Computed values

ScCrIr$_6$ in P4/mmm, on the lattice of TiCrIr6 by DFT-HSE06 -> density of states within about 0.2 eV of the Fermi energy 0.388 states/eV per atom
monoclinic LaYAg$_3$Zn in Cm by WC (remark: doubtful: it includes the strain energy of another functional's geometry) -> E<sub>f</sub> -0.3 eV atom⁻¹
Al<sub>2</sub>CoO<sub>8</sub>S in Cmmm by DFT-PBEsol -> magnetic moment 0.1 μB/atom
Hf2Ni2Au in P4/mbm by SevenNet-l3i5 (machine-learned potential) -> E<sub>f</sub> -0.6 eV atom⁻¹
MnRh<sub>2</sub>S<sub>4</sub> in Fd-3m by vdW-DF2 -> longitudinal acoustic velocity (polycrystalline average) 5.187 km s⁻¹, S-wave velocity of the polycrystalline material 2.781 km s⁻¹, Debye temperature Θ<sub>D</sub> from the average sound velocity 344.5 K
V3Se4Te2 in P3m1 by r2SCAN+D3(BJ) -> magnetic moment 0.3 μB/atom
AlSe<sub>2</sub> in P1 by DFT-r2SCAN -> volume per atom 26 Å³ per atom
Mg<sub>3</sub>O<sub>8</sub>P<sub>2</sub> in Cmce by DFT-r2SCAN -> cell length a 5.884 Å, b lattice parameter 10.90 Å, unit-cell edge length c 7.913 Å, mass per unit volume 3.439 g/cc, avg. NN distance r<sub>NN</sub> 1.650 Å; vs measured: Mg3O8P2 (monoclinic, P21/c): density 2.74 g/cm³
Ag2InGaS4 in P-3m1 by DFT-HSE06 -> calculated band gap E<sub>g</sub> 1.9 eV
Hf<sub>3</sub>SSe<sub>3</sub>Te<sub>2</sub> in Cm, ε_[010] = -0.75%, uniaxial by MS1 -> density of states within about 0.2 eV of the Fermi energy 0.080 states/eV per atom
Pd4Ag2Hg in Immm by DFT-r2SCAN -> E<sub>f</sub> -0.1 eV atom⁻¹
AuNdO<sub>2</sub> in R-3m by DFT-PBEsol -> density of states within about 0.2 eV of the Fermi energy 1.214 states/eV per atom, mean magnitude of the group velocity on the Fermi surface 0.939 10⁵ m/s, spin polarisation near the Fermi level 93.45 %, maximum spin magnetic moment on a single atom 2.744 Bohr magnetons
HfNZr<sub>2</sub> in Cmc2<sub>1</sub>, (010) in-plane biaxial strain of -1.5% by DFT (LDA) -> density of states within about 0.2 eV of the Fermi energy 0.682 states/eV per atom
InNi<sub>2</sub>PdSb in P3m1, (0001) in-plane biaxial strain of +1% by BEEF-vdW -> density of states within about 0.2 eV of the Fermi energy 0.600 states/eV per atom, E<sub>strain</sub> 2.372 meV per atom, average in-plane stress (tensile positive) 2.259 GPa
Cu<sub>2</sub>Rh<sub>5</sub> in Immm by DFT-r2SCAN -> E<sub>f</sub> 0.1 eV atom⁻¹
In4Al3P6Sb in R3m by DFT-PBEsol -> lowest Γ-point phonon frequency excluding acoustic modes (imaginary reported as negative) 31.17 cm⁻¹
Na4TeO5 in I4, +1% biaxial strain in the (110) plane by DFT-HSE06 -> conduction-band effective mass 0.48 m_0
Cl<sub>6</sub>Mg<sub>2</sub>Pb in P-31m by GLLB-SC -> conduction-band effective mass 0.97 m_0
LaYNi2Ge4 in Amm2 by PBEsol+DMFT -> long-time d-shell moment in the paramagnet (maximum over sites) 0.047 Bohr magnetons, highest instantaneous on-site magnetic moment of the d electrons 0.986 Bohr magnetons, effective mass enhancement 1.099
La2NiAgGe4 in Amm2 by DFT-PBEsol -> volume per atom 20 Å³ per atom
AuCo<sub>2</sub>In<sub>3</sub>Ni<sub>4</sub> in Pm, +1.5% (001) biaxial strain, out-of-plane dimension fixed by DFT-PBEsol -> avg. NN distance r<sub>NN</sub> 2.470 Å, minimum first-shell distance around Co 2.341 Å, maximum distance from Co to its first-shell neighbors 3.092 Å
Ir<sub>2</sub>NiSi<sub>2</sub> in P-3m1 by DFT-HSE06 -> density of states within about 0.2 eV of the Fermi energy 0.422 states/eV per atom
As<sub>2</sub>PSn in R3m by r2SCAN+rVV10 -> elastic modulus C<sub>13</sub> 23.19 GPa, elastic modulus C<sub>33</sub> 30.78 GPa, elastic modulus C<sub>44</sub> 7.68 GPa, ν (Hill average) 0.323
N<sub>2</sub>TaV in P-3m1 by MACE-MPA-0 (machine-learned potential) -> lowest Γ-point phonon frequency excluding acoustic modes (imaginary reported as negative) 59.68 cm⁻¹
Cu<sub>2</sub>GeHgS<sub>2</sub>SeTe in Cm, at the lattice parameters of Cu<sub>2</sub>HgSiSeS<sub>2</sub>Te by DFT-HSE06 -> calculated band gap E<sub>g</sub> 0.8 eV
Cs<sub>4</sub>N<sub>8</sub>Nb<sub>3</sub>Ta in P-4 by DFT-r2SCAN -> mass per unit volume 5.379 g/cc, avg. NN distance r<sub>NN</sub> 2.291 Å, cell length a 6.211 Å, unit-cell edge length c 8.830 Å, ⟨d⟩ from the Cs site to its 4 NNs 3.368 Å
Fe6Co2MnNi in I4mm, I4mm order with 71% unlike pairs by PET-OMat-S (machine-learned potential) -> S-wave velocity of the polycrystalline material 2.883 km s⁻¹, Debye temperature Θ<sub>D</sub> from the average sound velocity 427.3 K
MnS<sub>3</sub>Se<sub>3</sub>Sn<sub>2</sub> in Cm by r2SCAN+rVV10 (remark: doubtful: it includes the strain energy of another functional's geometry) -> E<sub>f</sub> -0.5 eV atom⁻¹
NbNi<sub>3</sub> in Pmmn by PET-OMAD-S (machine-learned potential) -> volume per atom 12 Å³ per atom; vs measured: volume 12.32 Å³/atom (diffraction)
B<sub>3</sub>CsS<sub>5</sub> in P1 by DFT-HSE06 -> volume per atom 24 Å³ per atom
TeO3 in P6322 by DFT-r2SCAN (remark: doubtful: two programs disagree under PBEsol) -> extinction coefficient κ (λ = 193 nm) 0.472
Al<sub>4</sub>Au<sub>3</sub>Mg<sub>2</sub>Sr<sub>2</sub>Zn in Cm by MS-B86bl (remark: doubtful: it includes the strain energy of another functional's geometry) -> E<sub>f</sub> -0.5 eV atom⁻¹